Simulation summary

According to PBEsol, Fe3Cu4 (space group R3) (biaxially strained by +3% in the (10-10) plane) has a mean atomic volume of 11.6 A^3/atom. At the rVV10 level, C6H3I2NSe3 (space group P-1) shows a mean atomic volume of 18.0 A^3/atom. At the PET-OMat-S (machine-learned potential) level, CGe14Si (space group P3m1) shows a mean atomic volume of 22.2 A^3/atom. According to r2SCAN, Ta2FeZn (space group P4/mmm) has a mean atomic volume of 15.0 A^3/atom. According to r2SCAN, ordered Ge1.5Si0.5C (space group P1) (5 GPa) has a mean atomic volume of 14.2 A^3/atom. According to OFR2, zinc-blende SiGe (space group F-43m) has a mean atomic volume of 21.1 A^3/atom. At the HSE06+D3(BJ) level, C12H16Cl2AuN4O2 (space group P-1) (8 GPa) shows a mean atomic volume of 7.7 A^3/atom. According to PBEsol, In2Al4P5Sb (space group P3m1) (biaxially strained by +1% in the (10-10) plane) has a mean atomic volume of 23.7 A^3/atom. At the PBEsol+D3(BJ) level, CSe2 (space group P42/mnm) (0.5 GPa) shows a mean atomic volume of 24.8 A^3/atom. At the r2SCAN level, ZrIr2SiGe (space group I4mm) (uniaxial [001] strain of -1.5%) shows a mean atomic volume of 16.0 A^3/atom. According to BEEF-vdW, NbRuCoPt (space group Pmmm) has a mean atomic volume of 14.3 A^3/atom. At the PET-OMat-S (machine-learned potential) level, Co7Sn (space group Fm-3m) shows a mean atomic volume of 12.0 A^3/atom. According to LDA, CaCoSb2 (space group P4/nmm) has a mean atomic volume of 21.5 A^3/atom. According to r2SCAN, W4IrRh3 (space group Fmm2) has a mean atomic volume of 14.8 A^3/atom. At the LDA level, MnCo7 (space group P-6m2) (remark: doubtful) shows a mean atomic volume of 9.9 A^3/atom. According to r2SCAN, Mn3C (space group Pnma) has a mean atomic volume of 8.9 A^3/atom. At the MACE-MPA-0 (machine-learned potential) level, Ag6SbNbS8 (space group P-4m2) shows a mean atomic volume of 32.0 A^3/atom. According to r2SCAN, β-PbO2 (biaxially strained by +2% in the (001) plane) has a mean atomic volume of 14.5 A^3/atom. Measurements on unstrained PbO2 (P42/mnm) find a volume of 13.88 Å³/atom (diffraction). At the r2SCAN level, TiCr2 (space group Fd-3m) (at 4 GPa) shows a mean atomic volume of 12.9 A^3/atom. Measurements on TiCr2 (P63/mmc) at ambient pressure find a volume of 14.05 Å³/atom (diffraction). At the r2SCAN level, Pd2Cd (space group P63/mmc) shows a mean atomic volume of 16.6 A^3/atom. At the BEEF-vdW level, Au4InSb3 (space group Cmmm) (biaxially strained by -0.75% in the (010) plane) shows a mean atomic volume of 24.5 A^3/atom. According to r2SCAN, Y8C2BiPb3 (space group Amm2) (biaxially strained by +1.6% in the (001) plane) has a mean atomic volume of 27.3 A^3/atom. At the PBEsol level, HgB2GeO6 (space group R-3) (-0.75% biaxial strain in the (11-20) plane) shows a mean atomic volume of 10.0 A^3/atom. According to r2SCAN, Rh2Ni (space group C2/m) has a mean atomic volume of 12.9 A^3/atom. According to r2SCAN, PdCrO4 (space group Cmmm) (moments aligned ↑↑↓) (remark: doubtful) has a mean atomic volume of 10.0 A^3/atom. At the PBEsol+D3(BJ)-ATM level, Nb2Se3 (space group P21/m) shows a mean atomic volume of 18.8 A^3/atom. Experimentally, it has a volume of 20.02 Å³/atom (diffraction). According to PET-OMat-S (machine-learned potential), CsCl-type NiMn (uniaxial [001] strain of +1%) has a mean atomic volume of 12.4 A^3/atom. Measurements on unstrained NiMn (Pm-3m) find a volume of 13.23 Å³/atom (diffraction). According to r2SCAN, Ba3In2O6 (space group I4/mmm) (-1.6% biaxial strain in the (001) plane) has a mean atomic volume of 17.1 A^3/atom. When unstrained Ba3In2O6 (I4/mmm) is measured, the volume is 17.29 Å³/atom (diffraction). According to PBEsol, FePt3 (space group I4/mmm) (biaxially strained by +1.5% in the (001) plane) has a mean atomic volume of 14.5 A^3/atom. Measurements on unstrained FePt3 (Pm-3m) find a volume of 14.42 Å³/atom (diffraction). At the rVV10 level, C10H12Sb2O4 (space group P-1) shows a mean atomic volume of 11.5 A^3/atom. At the PET-MAD-S 1.6+D3(BJ) (machine-learned potential) level, Rb2MgIBr3 (space group Immm) (4.5 GPa) shows a mean atomic volume of 31.2 A^3/atom. According to SevenNet-l3i5 (machine-learned potential), PdCN2 (space group P63/mmc) has a mean atomic volume of 11.8 A^3/atom.